Formula; Space group; Case; Method; Remark; Result; measured
Li4AuInPb2; R-3m, No. 166; -; revPBE; doubtful: it includes the strain energy of another functional's geometry; formation energy -0.32 eV per atom; -
NaCl-type lithium iodide; -; -; HSE06@PBE; -; calculated smallest direct gap 5.248 eV; band gap = 6.1 eV (rock salt, mostly low-temperature values)
VNbO4; Cmmm; -; SCAN; doubtful: differences from other cells or methods may come from unequal k-meshes, smearings or other settings; spin polarisation near the Fermi level 81.78 %; -
WO3; P4/nmm; -1% biaxial strain in the (110) plane; SevenNet-l3i5 (machine-learned potential); -; volume 14.2 Å³ per atom; unstrained WO3 (P4/nmm): volume = 13.83 Å³/atom (diffraction)
SnGeS2Se2; Pm, No. 6; +2.4% uniaxial deformation along [001], cell otherwise fixed; DFT-LDA; doubtful: the gap is so narrow that the bands may be crossed or inverted; calculated band gap 0.11 eV; -
cassiterite (tin dioxide); -; ε_biax = +2% in the (001) plane; GW (G₀W₀@PBE); -; calculated smallest direct gap 2.243 eV; unstrained SnO2 (P42/mnm): band gap = 3.6 eV (300 K, optical)
Ru2FeSn; Fm-3m; -2.4% biaxial strain in the (001) plane; SevenNet-l3i5 (machine-learned potential); -; "energy relative to the unstrained cell 6.213 meV/atom; mean in-plane stress, positive in tension -2.721 GPa"; -
Al6PAs2Sb3; P3m1; +1.5% biaxial strain in the (0001) plane; PBE0; -; calculated band gap 1.71 eV; -
Cd2Mg6S5Se3; P3m1, No. 156; -; PBE+D3(BJ); -; mean electron effective mass 0.21 electron masses; -
matlockite (PbFCl); P4/nmm; -; PW91; -; mean electron effective mass 0.44 electron masses; -
Mg4SnZnO6; P2/m; -; HSE06@PBE; -; calculated band gap 1.54 eV; -
zirconium disulfide; -; two-dimensional structure, in the unit cell of PtS2; DFT (PBE); -; calculated band gap 0.83 eV; -
ZrMoS4; P2/m; at 2 GPa; rev-vdW-DF2; -; "lattice constant a 5.633 Å; lattice constant b 3.373 Å; lattice constant c 5.865 Å; density 4.700 g/cm³; mean distance to the nearest neighbour 2.457 Å; shortest distance from Mo to its first shell of neighbours 2.442 Å"; -
Ti4Ge3C; P-43m; -; PET-MAD-S 1.6 (machine-learned potential); -; lowest optical phonon at the zone centre (negative if imaginary) -74.98 cm⁻¹; -
HfPdSi; Pnma, No. 62; -; DFT (PBE); doubtful: it includes the strain energy of another functional's geometry; formation energy -0.93 eV per atom; -
NiAgPt2; P4/mmm, No. 123; -; MACE-MPA-0 (machine-learned potential); -; "shear modulus (Hill average) 60.91 GPa; Young's modulus (Hill average) 163.6 GPa; elastic constant C11 225.7 GPa; elastic constant C12 160.2 GPa; elastic constant C13 141.0 GPa; elastic constant C33 223.8 GPa"; -